First-principles data

With PBE+D3(BJ), we obtain for Mo3ZrS8 [Pmm2] (ε_biax = +1.2% in the (010) plane) an average volume per atom of 18.5 Å³ per atom.
With DFT-PBEsol, we obtain for rammelsbergite (nickel diarsenide) [Pnnm] (+1.2% strain applied along the [010] axis) an average volume per atom of 16.1 Å³ per atom. Experimentally, unstrained NiAs2 (Pnnm) has a volume of 16.29 Å³/atom (diffraction).